DFT results

Task: estimate the PBEsol result for orthorhombic Mn3Co2Ni7 (Pmmm, orthorhombic) (-0.75% uniaxial strain along [100]).
Answer: volume 10.6 Å³ per atom

Task: estimate the PET-OMat-S (machine-learned potential) result for tetragonal Ta2MnPd9 (P4/mmm, tetragonal) (remark: without LO-TO splitting).
Answer: highest zone-center phonon frequency 206 cm⁻¹

Task: estimate the MACE-MPA-0 (machine-learned potential) result for hexagonal Zr3RhFe2Al3 (P-62m, hexagonal).
Answer: elastic constant C44 77.22 GPa, Poisson's ratio (Hill average) 0.350, longitudinal speed of sound in a polycrystal 5.146 km/s, transverse speed of sound in a polycrystal 2.470 km/s and elastic Debye temperature 325.3 K

Task: estimate the PBEsol result for NbRuCo4 (F-43m) (+0.75% biaxial strain in the (111) plane).
Answer: density of states within about 0.2 eV of the Fermi level 1.343 states/eV per atom, spin polarisation near the Fermi level -42.29 %, largest spin moment on one atom 1.390 μB, magnetocrystalline anisotropy (positive for an easy axis) -0.010 meV/atom, magnetocrystalline anisotropy per volume (positive for an easy axis) -0.130 MJ/m³ and orbital moment of the most magnetic element 0.067 μB

Task: estimate the r2SCAN+D3(BJ) result for RuAg2O5 (I4mm).
Answer: volume 14.6 Å³ per atom

Task: estimate the AM05 result for monoclinic Na2In2S3Te (C2, monoclinic).
Answer: calculated smallest direct gap 1.820 eV

Task: estimate the LDA result for tetragonal Bi2O2Se (I4/mmm, tetragonal).
Answer: calculated smallest direct gap 1.525 eV

Q: What does LDA give for monoclinic PtC2O4 (P2_1/c, monoclinic) (remark: doubtful)?
A: The mean electron effective mass is 1.56 electron masses.

Task: estimate the HSE06+D3(BJ) result for monoclinic C10H16N2O3S4 (C2/c, monoclinic).
Answer: calculated smallest direct gap 3.851 eV

Q: What does mBEEF give for Mg4Ce2PtCu (Amm2) (+1.12% shear strain between [100] and [010])?
A: The net magnetic moment is 0.32 μB per atom.

Measurements on COS (R3m) find a highest zone-centre phonon of 2004 cm⁻¹ (film, 65 K, infrared transmission at normal incidence).
Task: estimate the PET-OMat-S+D3(BJ) (machine-learned potential) result for COS (R3m) (at 0.5 GPa) (remark: without LO-TO splitting).
Answer: highest zone-center phonon frequency 2027 cm⁻¹

Q: What does B3LYP give for PPbF7 (P-1)?
A: The calculated band gap is 7.54 eV.

Q: What does LDA give for hexagonal RhAl3 (P6_3/mmc, hexagonal)?
A: The density of states within about 0.2 eV of the Fermi level is 0.215 states/eV per atom.

Q: What does HSE06 give for hexagonal Nb4Co3 (P6/mmm, hexagonal)?
A: The volume is 14.2 Å³ per atom.

Q: What does LDA give for triclinic C6H4F4Br2N2 (P-1, triclinic) (remark: doubtful)?
A: The hole mass (harmonic mean over directions) is 2.076 m_e.

Q: What does r2SCAN+SOC give for TlLuTe2 (P63/mmc)?
A: The formation energy is -1.13 eV per atom.